DFT results

GGA-PBEsol predicts that the point defect Mo(Bi) (site 2 of 4) in Bi2Se (P-3m1) (dopant: Mo, 4.17%) (remark: doubtful) has an average DOS within approximately ±0.4 eV of the Fermi level of 0.480 states/eV per atom.

GFN1-xTB (tight binding) predicts that the point defect B(C) (site 1 of 4) in C4GeSi4Sn (P3m1) (on 1 of 12 sublattice sites) has an average DOS within approximately ±0.4 eV of the Fermi level of 0.050 states/eV per atom.

HSEsol gives the (010) surface of HfO2 (P21212) (10.3 Å film) an IP of 5.26 eV.

HSE06@PBE predicts that alpha-AlLiO2 (11-20) (film thickness 5.7 Å) has a calculated band gap Eg of 5.18 eV.

r2SCAN+D3(BJ)-ATM predicts that N substituting for C in Ti3AlC (R-3m) (1 in 7) (remark: doubtful: it includes the strain energy of another functional's geometry) has a substitution energy of -1.82 eV.

r²SCAN gives ordered Cd0.5Zn0.5O (P3m1) a lattice parameter a of 3.395 Å and a c of 11.27 Å.

GGA-PBEsol gives MnP-type PdSn an atomic volume of 18.9 Å³/atom. In experiments on it, the volume is 18.74 Å³/atom (diffraction).

GGA-PBE predicts that Al2CO (11-20) (P-6m2) (film thickness 8.7 Å) has an IP of 5.10 eV.